Calculations on Cu1 In2 [Fm$\bar{3}$m] with rMS-RPBEl yield a cell volume per atom of 21.0 Å^3/atom.
With DFT-r2SCAN, we obtain for K1 Li1 O1 [P4/nmm] (remark: without LO-TO splitting) a top zone-centre optical mode of 559 1/cm.
Calculations on cubic nickel(II) oxide with TASK (remark: not the ground state) yield a calculated E$_g$ of 0.75 eV. Experimentally, it has a band gap of 4.0 eV (rocksalt (cubic)).
Calculations on F1 Na3 O4 [I4/mmm] with HSEsol yield a density of states N(E) averaged over approximately E$_F$ ± 0.2 eV of 0.474 states/eV per atom.
With DFT-PBEsol, we obtain for CoGe (cobalt monogermanide) [Pnma] (biaxially strained by -3% in the (010) plane) a cell volume per atom of 12.7 Å^3/atom.
Calculations on Nb4CuAg [P4mm] with DFT-HSE06 yield a cell volume per atom of 16.9 Å^3/atom.
With DFT-PBEsol, we obtain for Ag2 Hg1 S1 Sn1 Te3 [Cm] (external pressure of 4 GPa) a maximum first-shell bond length around sulfur of 2.732 Å and a volume change of -9.527 %.
With AM05, we obtain for Mo3Mn3Ir3Si2Ge [Imm2] (remark: doubtful) a calculated E$_g$ of 0.00 eV.